compound  space group  system  measured  functional  result
Ag2MnGaO4 (silver manganese gallium oxide)  C2/m, No. 12  -  -  r2SCAN  net magnetization 0.00 μ_B/atom
KCaBiI6 (potassium calcium bismuth iodide)  P312, No. 149  -  -  vdW-DF-cx  atomic volume 46.3 Å3/atom
TlCaBr3  Pnma  -  -  HSEsol  net magnetization 0.00 μ_B/atom
intermetallic LuIr2  I4/mmm, No. 139  -  -  PBE  formation enthalpy -0.16 eV per atom
NaZnScF6 (sodium zinc scandium fluoride)  P4_2nm, No. 102  -  -  r2SCAN  calculated energy gap 6.66 eV
Ni3ZnC  Pm-3m  -  -  PBE  atomic volume 10.7 Å3/atom
Ba3CaAs3  R3c  no spin  -  HSEsol  D_calc 5.05 g/cm3
YO(OH) (yttrium oxyhydroxide)  Pmn2_1, No. 31  -  -  PBE  net magnetization 0.00 μ_B/atom
ThU3N4 (thorium uranium nitride)  P4/mmm, No. 123  -  -  r2SCAN  atomic volume 15.5 Å3/atom
intermetallic Mg3Au2In3  P4/mmm, No. 123  -  -  PBE  calculated energy gap 0.00 eV
Zr2V3F15 (zirconium vanadium fluoride)  P2/m, No. 10  -  -  PET-OMat, harmonic (on a structure that the potential relaxed and DFT didn't)  frequency of the softest zone-centre optic mode with a machine-learning interatomic potential (negative when imaginary) 40 cm⁻¹; ML-potential frequency of the top Gamma-point phonon excluding the LO shift 605 cm⁻¹; MLIP-predicted frequency of the softest cell-doubling mode (negative for an unstable mode) -263 cm⁻¹; largest imaginary phonon frequency from a machine-learning potential (given as negative, 0 if none) -263 cm⁻¹; MLIP maximum phonon frequency 645 cm⁻¹
intermetallic BaMg2  I4_1/amd, No. 141  -  -  PBE  net magnetization 0.00 μ_B/atom
intermetallic NaFe2Pd6  C2/m, No. 12  -  -  r2SCAN  D_calc 9.55 g/cm3; cohesive energy per atom 3.98 eV per atom; density of states at the Fermi level 0.546 per eV per atom
ThPdSn  Pnma  -  -  r2SCAN  bulk elastic modulus 105 GPa
NaY(PO4)F  C2/m, No. 12  -  -  HSE06  calculated energy gap 7.52 eV
Y2Ir5B4 (yttrium iridium boride)  Cmmm, No. 65  -  -  r2SCAN  D_calc 12.78 g/cm3; E_compound − E_competing phases 229 meV per atom; cohesive energy per atom 6.84 eV per atom; density of states at the Fermi level 0.33 per eV per atom
Mg2CoH5 (magnesium cobalt hydride)  I4mm, No. 107  -  -  r2SCAN+rVV10  atomic volume 7.9 Å3/atom
GdNi3B (gadolinium nickel boride)  Pm-3m, No. 221  -  -  r2SCAN  atomic volume 12.9 Å3/atom
Cr2F7 (chromium fluoride)  Imma, No. 74  -  -  r2SCAN+U  atomic volume 13.4 Å3/atom
LiAlSiO4  I-4, No. 82  -  LiAlSiO4 (eucryptite): density = 2.667 g/cm³  r2SCAN  D_calc 2.62 g/cm3
Zr5CuSn3  P63/mcm  -  -  PBEsol  D_calc 7.87 g/cm3; density of states at the Fermi level 0.76 per eV per atom
Ba2AuAlGe2 (barium gold aluminum germanide)  Imm2, No. 44  -  -  PBE  D_calc 6.16 g/cm3; E_compound − E_competing phases 24 meV per atom; cohesive energy per atom 3.54 eV per atom; density of states at the Fermi level 0.60 per eV per atom
EuNbN2 (europium niobium nitride)  Fd-3m, No. 227  -  -  r2SCAN  largest site-resolved magnetic moment 6.42 μ_B; net magnetization 1.51 T; absolute DOS spin polarization at E_F 33 %; ferromagnetic stabilization energy relative to the lowest competing magnetic order 3 meV per magnetic atom
V3P3N8  R-3m, No. 166  ISPIN = 1  -  PBE  shear modulus 213 GPa; E-modulus 510 GPa
Bi2Sn5I10  P-3m1  -  -  HSE06  calculated smallest direct gap 0.81 eV
intermetallic NdMn6Sn6  Immm, No. 71  -  -  r2SCAN  atomic volume 20.2 Å3/atom
Mn3Ta6O11 (manganese tantalum oxide)  P-3m1, No. 164  -  -  r2SCAN+U  formation enthalpy -2.45 eV per atom
Cr3W2O15 (chromium tungsten oxide)  C2, No. 5  -  -  r2SCAN  D_calc 4.93 g/cm3; cohesive energy per atom 5.32 eV per atom
Pa6Ni16Si7  Fm-3m  -  -  r2SCAN  atomic volume 14.1 Å3/atom
Co2VSb (cobalt vanadium antimonide)  Fm-3m, No. 225  -  -  r2SCAN  formation enthalpy -0.04 eV per atom
ScBO3 (scandium borate)  P6_322, No. 182  -  ScBO3 (R-3c): volume = 9.93 Å³/atom (diffraction)  r2SCAN  atomic volume 10.2 Å3/atom
La3Zn8  Immm  -  -  PBE  shear modulus 16 GPa; E-modulus 44 GPa